DFT results

With PBE, we obtain for Th4KSi5 [Cmcm] a volume of 25.5 Å³/atom. Calculations on BeMg2F6 [P-31m] with r²SCAN yield a density of 3.40 g/cm³, an energy above competing phases of 211 meV/atom and a cohesive energy of 4.90 eV/atom. With AMSET in r²SCAN with spin-orbit coupling, we obtain for TiLaSbO6 [P312] (temperature: 300, carriers: electrons, doping: 19) a mobility of electrons at 300 K by AMSET of 12 cm²/(V s) and a Seebeck coefficient with 10¹⁹ electrons per cm³ at 300 K by AMSET of -268 μV/K. With VASP (PBE), we obtain for the NV⁻ defect with C(side) in 3C-SiC strained by (+1, +2, −1)% a zero-field splitting D of 1373 MHz, a rhombic splitting E of 547 MHz and a contact coupling a of ¹³C at C1 of 41.4 MHz. With r²SCAN, we obtain for IrLiSe2 [Pnma] a net magnetic moment of 0.00 μB/atom. Calculations on Co2AcAs2 [I4/mmm] with r²SCAN yield a formation energy of -0.70 eV/atom. Calculations on CdBa2O2Br2 [C2/m] with HSE06 yield a calculated band gap of 4.76 eV. Calculations on kotoite-type Cd3B2O6 with r²SCAN yield a formation energy of -1.92 eV/atom. With HSE06, we obtain for monoclinic MoZnO4 a calculated band gap of 3.54 eV. Experimentally, it has a band gap of 3.22 eV (wolframite). With r²SCAN, we obtain for the (001) surface of SrSc4TiRu4 [P4/nmm] a work function of 2.45 eV. Calculations on AlGaAs2/SiGe3 (cation first, ε = −1.2% in SiGe3) with PBEsol yield a size of the barrier's strain of 2.12 %. Calculations on the CuPtRa (10-12) surface [P6_3/mmc] with r²SCAN+rVV10 yield a surface energy of 0.80 J/m2. With HSE06, we obtain for Rb4SiO4 [P4_2/nmc] a calculated band gap of 4.73 eV. With our DFT code (r²SCAN), we obtain for B-doped SiGe (28% Ge, [B] = 10^20 cm⁻³) grown at 800 °C a log10 of the holes per cm³ of 20.00, an acceptor level of 0.0217 eV and a supersaturation of 0.279 eV. Calculations on the TlPt5P (001) surface [P4/mmm] with RPBE yield an adsorption energy of C by RPBE of 2.32 eV, an adsorption energy of CH3 by RPBE of 0.55 eV and an adsorption energy of C less that of CH3 by RPBE of 1.77 eV. Calculations on Si, doped with 10^19.45 cm⁻³ Ga, grown at 900 °C with VASP (PBEsol with hybrid band edges) (remark: in holes, at the solubility limit) yield a log10 of the doping limit per cm³ of 19.47. Calculations on half-Heusler BiAuYb with r²SCAN+rVV10 yield a density of 12.08 g/cm³, an energy above competing phases of -64 meV/atom, a cohesive energy of 3.67 eV/atom and a states at Fermi level of 0.20 per eV per atom. With VASP (PBEsol with hybrid band edges), we obtain for AlSb, doped with 10^18.6 cm⁻³ Zn, grown at 900 °C with anion share 1 and 10^−1 bar of hydrogen, annealed at 450 °C a log10 of the holes per cm³ of 18.57, a log10 of the solubility per cm³ of 20.31 and a supersaturation of -0.763 eV. Calculations on the Rh2ThP2 (112) surface [P4/nmm] with RPBE yield an adsorption energy of H by RPBE of -0.15 eV, an adsorption energy of CH3 by RPBE of 0.63 eV and an adsorption energy of H less that of CH3 by RPBE of -0.78 eV. With PBEsol, we obtain for IrLaSi3 [I4mm] a formation energy of -0.92 eV/atom. Calculations on Zr3Sn2C2 [P-3m1] (compare: mixture) with LDA against the same mixture yield an energy in LDA above the mixture of its competing phases of 24 meV per atom. Calculations on the AuTh2 (101) surface [I4/mcm] with PBE yield a surface energy of 1.14 J/m2. With r²SCAN+rVV10, we obtain for NaSbF4 [P2_1/c] a net magnetic moment of 0.00 μB/atom. With r²SCAN+rVV10, we obtain for BaSi2 [P6/mmm] a formation energy of -0.42 eV/atom. When BaSi2 (Pnma) is measured, the formation enthalpy is -140 kJ/mol (powder, Knudsen effusion vapour pressures). With r²SCAN+rVV10, we obtain for the PbTiB2O6 (10-14) surface [R-3] a surface energy of 0.75 J/m2. Calculations on HoNaCl4 [P-1] with r²SCAN+rVV10 yield a density of 3.79 g/cm³ and an energy above competing phases of -7 meV/atom. With r²SCAN, we obtain for the Ga2Zr (112) surface [I4_1/amd] a work function of 4.12 eV. Calculations on the Si supercell with 1 Si removed and 1 B and 2 Zn inserted (q = +1, structure 047710) with our DFT code (PBEsol) yield an energy from the start of -0.36 eV. Calculations on {Ca11Y1}[Al7Mg1](Si12)O48:Ce with PBEsol yield a lattice constant of the host of 11.868 Å. With r²SCAN+rVV10, we obtain for the (211) surface of ThPtAuGe2 [I4mm] a surface energy of 1.28 J/m2. Calculations on the NiNdGe (001) surface [P4/nmm] (ISPIN = 1) with r²SCAN yield a surface energy of 0.57 J/m2. With a search for surface states (r²SCAN+rVV10), we obtain for In2LiS3I [Cm] a calculated reach of empty surface states into the gap of 0.00 eV, a calculated reach of filled surface states into the gap of 0.00 eV and a calculated part of the gap that surface states fill of 0.00 eV.